Computed values

tetragonal V5Cr4 (space group I4/mmm, #139)
functional: HSE06
computed band gap: 0.0 eV

Zr2NbBi (space group P4/mmm), (110) surface, 7.8 Å film
functional: r2SCAN
computed band gap: 0.0 eV

tetragonal ScZrRuGa (space group P4mm, #99), (110) surface plane, 9.2 Å film
functional: rev-vdW-DF2
computed band gap: 0.0 eV

Sc6ZnSe5 (space group C2/m), (010) surface, 5.7 Å film
functional: PBEsol
computed band gap: 0.0 eV

orthorhombic Co6HfZr2Si6 (space group Fmmm, #69)
functional: PBEsol
computed band gap: 0.0 eV

tetragonal Ni6GeTe2 (space group I4mm, #107), (100) surface plane, 5.5 Å film
functional: HSEsol
computed band gap: 0.0 eV

orthorhombic Mg8PdAu2 (space group Immm, #71), (001) surface plane, 12.5 Å film
functional: HSEsol
computed band gap: 0.0 eV

Ba2Se3 (space group I41md), (110) surface, 8.6 Å film
functional: HSE06
computed band gap: 2.5 eV

La3B2N4, (100) slab, about 7 Å thick
functional: r2SCAN
computed band gap: 0.0 eV

monoclinic Ti2Nb3N5 (space group C2/m, #12)
functional: r2SCAN+SOC
computed band gap: 0.0 eV

tetragonal Ta4RhSn (space group I422, #97)
functional: r2SCAN
computed band gap: 0.0 eV

Sc4Mn4SiGe3 (space group Pm)
functional: HISS
remark: not the ground state
computed band gap: 0.0 eV

Ba7SrGe4As8 (space group P1)
functional: r2SCAN
computed band gap: 0.7 eV

ordered ZrZnGa0.5Al0.5, (11-20) slab, about 8 Å thick
functional: r2SCAN
computed band gap: 0.0 eV

trigonal Hg2ZnSTe2 (space group P3m1, #156), (11-20) surface plane, 4.4 Å film
functional: HSE06
computed band gap: 2.4 eV

orthorhombic Mg3Y2Co2 (space group Cmmm, #65)
functional: HSE06
computed band gap: 0.0 eV

tetragonal La3AuGa2 (space group P4/mmm, #123)
functional: rMS-RPBEl
computed band gap: 0.0 eV

orthorhombic BiInS3 (space group Pnma, #62), (001) surface plane, 6.5 Å film
functional: GW (G0W0@r2SCAN)
computed band gap: 3.4 eV
experimental value: BiInS3 (Pnma): band gap 1.3 eV (film, 500 nm, optical absorption)

monoclinic ordered Mg0.75Zn0.25MoO4 (space group C2, #5)
functional: r2SCAN
computed band gap: 2.8 eV

rhombohedral Zr2VSe6 (space group R-3, #148), freestanding sheet, 2 layers
functional: rVV10
computed band gap: 0.0 eV

cubic HfAu2Zn (space group Fm-3m, #225)
functional: PBEsol
computed band gap: 0.0 eV

orthorhombic CuAl5 (space group Pmmm, #47), (110) surface plane, 4.5 Å film
functional: HSE06
computed band gap: 0.0 eV

monoclinic SrYCuSe3 (space group P21/m, #11)
functional: HSE06
computed band gap: 1.6 eV

RuO2 (space group P42/mnm), (110) surface, 15.8 Å film
functional: r2SCAN
computed band gap: 0.0 eV
experimental value: bulk RuO2 (rutile, P42/mnm): band gap 0 eV (metallic, no gap)